First-principles data

When Li2TlAl (space group Fm-3m) is calculated with DFT-PBEsol (remark: without LO-TO splitting), the highest zone-center phonon is 328 cm⁻¹.
We ran PET-OMAD-S (machine-learned potential) on HgPbSTe (space group R3m, #160) (remark: without LO-TO splitting) and found that its highest zone-center phonon is 174 cm⁻¹.
We ran DFT-PBEsol on the scandium nitride ScN (space group P6₃mc, #186) (in the InN lattice) (remark: without LO-TO splitting) and found that its highest zone-center phonon is 520 cm⁻¹. Measurements on ScN (Fm-3m) find a highest zone-centre phonon of 340.7 cm⁻¹ (film, spectroscopic ellipsometry).
When ordered Sn₀.₁₂₅Si₀.₃₇₅Ge₀.₅ (space group P-43m, #215) is calculated with DFT-r2SCAN (remark: without LO-TO splitting), the highest zone-center phonon is 397 cm⁻¹.